DFT results

Task: estimate the r²SCAN+rVV10 result for Sc2TeSe2 (Immm).
Answer: calculated band-gap energy 0.90 eV

Task: estimate the r2SCAN meta-GGA result for hexagonal HoCuAl (P-62m).
Answer: rigidity modulus 46 GPa and modulus of elasticity 118 GPa

Task: estimate the r2SCAN meta-GGA result for cubic UNi2Sn.
Answer: net magnetic moment μ 0.00 Bohr magnetons per atom

Task: estimate the r2SCAN meta-GGA result for monoclinic Ag8Zn3Sc4TiF28 (011) (Pm) (remark: may be polar).
Answer: surface energy 0.37 J/m²

Task: estimate the r2SCAN meta-GGA result for interstitial N in SrAl4 (I4/mmm).
Answer: change in total magnetic moment of the cell on adding one N atom 0.00 Bohr magnetons

Q: What does r²SCAN+U give for the (10-13) surface of YCrTeO6 (P-31c) (remark: may be polar)?
A: The surface energy is 1.37 J/m².

Task: estimate the derived from HSE06, and from the study of doping limits (r²SCAN+rVV10, against HSE06's band edges) result for Cu2CdSiTe2Se2 (Fmm2).
Answer: width of the Fermi-level window between the doping limits 0.68 eV

Task: estimate the r²SCAN+rVV10 result for the (110) surface of zinc-blende CdTe (F-43m).
Answer: semilocal ionisation potential IP = E_vac − EV 5.53 eV and electron affinity Eea calculated with a semilocal XC functional 4.41 eV
Experiment gives it an ionisation energy of 5.78 eV ((110) face). Experiment gives CdTe (cubic, F-43m) an electron affinity of 4.28 eV.

Q: What does r²SCAN+U give for ScGa3O6 (R3)?
A: The theoretical density is 5.73 g/cm^3 and the E_compound − E_competing phases is 48 meV per atom.

Q: What does HSEsol give for Ag16Be8HfSi7Te32 (I-4)?
A: The formation energy from the elements is -0.26 eV/atom.

Q: What does r2SCAN meta-GGA give for Gd2Ti2O7 pyrochlore?
A: The theoretical density is 6.58 g/cm^3, the E_compound − E_competing phases is -7 meV per atom and the atomisation energy per atom is 6.98 eV/atom.
When it is measured, the density is 6660 kg/m³.

Task: estimate the r2SCAN meta-GGA result for the (001) surface of LiScO2 (I41/amd).
Answer: surface energy 0.97 J/m²

Q: What does r2SCAN meta-GGA give for orthorhombic Ca2SnO4 (010) (Pbam) (on: anion)?
A: The H adsorption energy at an anion site is 0.63 eV.

Task: estimate the RPA on RPBE's orbitals, for r²SCAN's lowest face result for B20 RhSi.
Answer: γ_RPA 1.84 J/m²

Task: estimate the HSE06 hybrid DFT result for chalcopyrite AgInS2 (I-42d).
Answer: formation energy from the elements -0.56 eV/atom

Task: estimate the HSE06 hybrid DFT result for trigonal Sm2O2Se (P-3m1) (remark: 4f levels left out).
Answer: calculated direct gap Eg^dir 3.56 eV and calculated Eg^SOC 2.97 eV